Simulation summary

Zn2Ge2AsP3 (C2), at 3 GPa
functional: GGA-PBE
V/N: 20 Å³ per atom

GeBiSbTe4, sheet
functional: WC
ionization energy: 5.1 eV

NbPt2Si3 (Pmc21)
functional: PET-OMAD-S (machine-learned potential)
ΔHf: -0.7 eV per atom

TaSn2S6 (P-3m1)
functional: r²SCAN
average DOS within approximately ±0.2 eV of the Fermi level: 0.222 states/eV per atom

LaPbP (P-6m2)
functional: GGA-PBE
ΔHf: -0.5 eV per atom

CdHgSSe (Pmm2), +3.6% biaxial strain in the (001) plane
functional: RPBE
energy relative to the unstrained structure: 8.962 meV per atom
mean biaxial stress (tension positive): 1.332 GPa

CaHg5 (F-43m)
functional: DFT-LDA
remark: doubtful
D(EF): 0.597 states/eV per atom

MgZn2O3 (Cm), +2% biaxial strain in the (010) plane
functional: GGA-PBE
hole conductivity effective mass (directional harmonic mean): 0.682 mₑ
energy relative to the unstrained structure: 5.330 meV per atom
mean biaxial stress (tension positive): 3.682 GPa

CdSbSnI (Pmmn)
functional: GGA-PBEsol
ΔHf: -0.2 eV per atom

rocksalt RbBr
functional: PET-OMat-S (machine-learned potential)
V/N: 43 Å³ per atom
experimental value: volume 40.65 Å³/atom (diffraction)

Cu2SnS3 (Cc)
functional: PBE+D3(BJ)
remark: doubtful: it includes the strain energy of another functional's geometry
ΔHf: -0.4 eV per atom
experimental value: formation enthalpy -0.456 eV per atom (from its formation enthalpy from sulphides)

4H-Ge, +1.5% biaxial strain in the (10-10) plane
functional: PET-MAD-S 1.6 (machine-learned potential)
energy relative to the unstrained structure: 4.383 meV per atom
mean biaxial stress (tension positive): 1.914 GPa